Calculated properties

Formula  Space group  Case  Theory  Remark  Result  measured
Cl$_6$Na$_2$Zr  R$\bar{3}$, No. 148  freestanding sheet, 1L nanosheet  HSE06+D3(BJ)  -  calculated smallest direct gap 5.219 eV  -
GeHfO3  R3m  (11-20) surface, 5.8 Å film  sX-LDA  -  calculated smallest direct gap 4.318 eV  -
AsIn$_2$Sb(110)  Pmc2$_1$, No. 26  film 3.9 angstroms in thickness  HSEsol  -  calculated smallest direct gap 1.983 eV  InAs0.50Sb0.50 (alloy, zinc blende, F-43m): band gap = 0.11 eV (film, 5 K, magneto-infrared transmission)
KO$_3$Tc  P2$_1$/m, No. 11  -  HISS  -  calculated smallest direct gap 3.455 eV; hole mass (harmonic mean over directions) 4.850 m_e  -
BGa$_2$P$_3$(11$\bar{2}$0)  P3m1, No. 156  film 3.6 angstroms in thickness  r2SCAN+D3(BJ)-ATM  -  calculated smallest direct gap 2.103 eV  -
CsRbS$_4$Sb$_2$(100)  C2, No. 5  film 7.9 angstroms in thickness  HSE06  -  calculated smallest direct gap 2.805 eV  -
Bi$_2$ClS$_4$Sc(010)  C2/m, No. 12  film 3.9 angstroms in thickness  HSE06  -  calculated smallest direct gap 3.325 eV  -
AsGaIn$_2$P$_2$(100)  I$\bar{4}$m2, No. 119  film 4.1 angstroms in thickness  HSE06  -  calculated smallest direct gap 1.961 eV  -
CdMg$_2$Se$_4$Zn  Cm, No. 8  -  r2SCAN+D3(BJ)  -  calculated smallest direct gap 2.153 eV  -
HPbOI  Pnma  (010) surface, 10.4 Å film  rMS-RPBEl  -  calculated smallest direct gap 3.179 eV  -
CoGeTe  Pbca, No. 61  -  WC  doubtful: the gap is so narrow that the bands may be crossed or inverted  calculated smallest direct gap 0.197 eV  band gap = 0.6 eV (orthorhombic, approximate)
Al$_2$Ga$_3$P$_4$Sb  Imm2, No. 44  -  BLYP  -  calculated smallest direct gap 0.979 eV  -
KRbS$_4$Sb$_2$(100)  C2, No. 5  film 11.4 angstroms in thickness  HSE06  -  calculated smallest direct gap 2.458 eV  -
AgBi$_2$ClSe$_3$(010)  P2$_1$/m, No. 11  film 10.2 angstroms in thickness  HSE06  -  calculated smallest direct gap 1.745 eV  -
AlGaSb$_2$(100)  Pmn2$_1$, No. 31  film 8.7 angstroms in thickness  rev-vdW-DF2  -  calculated smallest direct gap 1.325 eV  -
Br$_2$In(001)  Pnna, No. 52  film 5.2 angstroms in thickness  HSE06  -  calculated smallest direct gap 3.942 eV  -
CuBiS2  Fdd2  (100) surface, 7.6 Å film  HSE06  -  calculated smallest direct gap 1.683 eV  bulk CuBiS2 (Pnma): band gap = 1.65 eV (approximate value)
Ca$_3$N$_3$Ta(001)  Cmcm, No. 63  film 12.7 angstroms in thickness  PBEsol  -  calculated smallest direct gap 0.425 eV  -
AlBiO$_3$  -  thin film exposing the (001) face, approximately 10 Å thick, indexed in the unit cell of the ordered structure  HSE06  -  calculated smallest direct gap 3.195 eV  -
PtSn2Nb2S10  Cm  sheet, 1 layer  HSE06+D3(BJ)  -  calculated smallest direct gap 0.456 eV  -
CaHOF  Pmn21  (100) surface, 5.3 Å film  r2SCAN  -  calculated smallest direct gap 4.340 eV  -
AuGaTe$_3$(010)  P$\bar{1}$, No. 2  film 19.2 angstroms in thickness  HSE06  -  calculated smallest direct gap 0.379 eV  -
CdTe(001)  Pnma, No. 62  film 15.3 angstroms in thickness  r2SCAN  -  calculated smallest direct gap 1.427 eV  bulk CdTe (zincblende, F-43m): band gap = 1.49 eV (298 K, direct)
CdLi$_2$S$_4$Si(100)  I$\bar{4}$, No. 82  film 14.0 angstroms in thickness  LDA  -  calculated smallest direct gap 2.534 eV  bulk CdLi2S4Si (Pmn21): band gap = 3.76 eV